V2SbAsS6 [Cm]
functional: PBE+D3(BJ)
DOS near E_F (about ±0.2 eV): 0.530 states/eV per atom
spin polarization ratio near the Fermi energy: 99.55 %
maximum spin magnetic moment on a single atom: 1.815 μ_B

GaTaAs2Br2 [Pm], at 1.5 GPa
functional: r²SCAN+rVV10
theoretical E_g^dir: 0.819 eV

6R-lead(II) iodide
functional: rev-vdW-DF2
unit-cell parameter a: 4.566 Å
cell length c: 21.29 Å
calculated density: 5.976 g/cc
mean nearest-neighbour distance: 3.250 Å
measured: a = 4.557, c = 20.937 Å (diffraction); PbI2 (hexagonal, layered, P-3m1): density = 6.2 g/cm³

AlGa₂BN₄ [Cm, #8]
functional: MACE-MPA-0 (machine-learned potential)
remark: without LO-TO splitting
highest-frequency Γ mode without LO–TO splitting: 774 cm⁻¹

LiRuP [P-62m]
functional: PBEsol
bulk modulus B: 156 GPa

NiPdSi₂ [Pmn2₁, #31], (100) biaxial strain, ε = +1%
functional: PBE
average volume per atom: 13.8 Å^3/atom

cubic SrSnO3 [Pm-3m]
functional: rigid-ion Morse (force field)
remark: without LO-TO splitting
highest-frequency Γ mode without LO–TO splitting: 722 cm⁻¹

TaNbC2 [P-6m2], -1.6% biaxial strain in the (0001) plane
functional: PET-OMat-S (machine-learned potential)
E_strain: 10.72 meV per atom
average in-plane stress (tensile positive): -9.408 GPa